- Ga$_2$PSb (R3m), +2.4% (0001) biaxial strain, out-of-plane dimension fixed: MACE-MPA-0 (machine-learned potential) minimum optical phonon frequency ω$_{min}$ at the Γ point (imaginary modes negative) 39.48 cm^-1
- CaLaIrRuSn$_2$ (Pmm2): PET-MAD-S 1.6 (machine-learned potential) average volume per atom 24 Å³/atom
- ZnTe (P6422): PBEsol on HSE06 bands + spin-orbit coupling (remark: doubtful) mean mobility of electrons over crystal directions at 300 K 1823 cm2/V·s, electron mobility (⊥ c, 300 K) 1638 cm2/V·s, 300 K electron mobility along the crystallographic c-axis 2192 cm2/V·s, Tr(μ$_h$)/3 at T = 300 K 164.1 cm2/V·s, basal-plane hole mobility at 300 K 56.69 cm2/V·s, hole drift mobility μ$_p$ (∥ c, T = 300 K) 378.9 cm2/V·s; vs experimental value: ZnTe (F-43m): electron mobility = 330 cm²/(V s) (300 K, highest reported), electron mobility = 340 cm²/(V s) (298 K), hole mobility = 0.01 m²/(V s) (300 K, p-type); ZnTe (zinc blende, F-43m): hole mobility = 100 cm²/(V s) (approximate); ZnTe (zincblende, F-43m): electron mobility = 340 cm²/(V s) (300 K)
- Rb2SeBr4 (I4/mmm): r²SCAN minimum optical phonon frequency ω$_{min}$ at the Γ point (imaginary modes negative) 27.24 cm^-1, average high-frequency dielectric constant 3.188, long-wavelength index of refraction (isotropic average) 1.786, refractive index difference n$_e$ − n$_o$ -0.370